First-principles data

| compound | space group | case | functional | result | expt. |
|---|---|---|---|---|---|
| Sc5PSe4 | I4/m | +0.8% uniaxial strain along [100] | MACE-MPA-0 (machine-learned potential) | volume 20.3 Å^3/atom | - |
| CS2 | Pnma | - | DD-PBE0+SOC | calculated direct band gap 5.158 eV | - |
| C17H22B10 | P-1 | - | rVV10 | unit cell dimension b 11.65 Å; density ρ 1.258 g/cm³; average nearest-neighbor distance 1.171 Å; d_min(B–first shell) 1.181 Å; maximum distance from B to its first-shell neighbors 1.191 Å | a = 6.971, b = 11.76, c = 12.98 Å (single crystal, 293 K, single-crystal X-ray diffraction, on the paper's own axes) |
| Pt3Zr2S3Se7 | P3m1 | - | rev-vdW-DF2 | E_f -0.82 eV atom⁻¹ | - |